Simulation summary

With PET-OMAD-S (machine-learned potential), we obtain for ordered Mg0.75Zn0.25O (Pmmm) an average lattice thermal conductivity at 300 K of 16.85 W/m-K and a directionally averaged lattice thermal conductivity at 300 K without isotope scattering of 17.40 W/m-K. With r²SCAN, we obtain for ordered Mg0.5Zn0.5Se (R3m) (at 6 GPa) an average lattice thermal conductivity at 300 K of 11.63 W/m-K, a phonon thermal conductivity perpendicular to the c-axis at 300 K of 12.12 W/m-K, a lattice contribution to the c-axis thermal conductivity at 300 K of 10.67 W/m-K and a directionally averaged lattice thermal conductivity at 300 K without isotope scattering of 12.17 W/m-K. Calculations on chalcopyrite ZnSiAs2 with PET-MAD-S 1.6 (machine-learned potential) yield an average lattice thermal conductivity at 300 K of 24.14 W/m-K, a phonon thermal conductivity perpendicular to the c-axis at 300 K of 24.66 W/m-K, a lattice contribution to the c-axis thermal conductivity at 300 K of 23.09 W/m-K and a directionally averaged lattice thermal conductivity at 300 K without isotope scattering of 25.18 W/m-K. Measurements on it find a thermal conductivity of 14 W/(m K) (300 K), a thermal conductivity of 14 W/(m K) (298 K) and a thermal conductivity of 0.14 W/(cm K) (300 K). With r²SCAN, we obtain for wurtzite ZnTe (P6_3mc) ([1-100], [11-20] shear strain component = +3.38%) an average lattice thermal conductivity at 300 K of 14.72 W/m-K, a phonon thermal conductivity perpendicular to the c-axis at 300 K of 14.99 W/m-K, a lattice contribution to the c-axis thermal conductivity at 300 K of 14.17 W/m-K and a directionally averaged lattice thermal conductivity at 300 K without isotope scattering of 15.28 W/m-K. As measured, unstrained ZnTe (F-43m) has a thermal conductivity of 0.18 W/(cm K) (300 K, lattice part). As measured, unstrained ZnTe (cubic, F-43m) has a thermal conductivity of 0.18 W/(cm K) (300 K).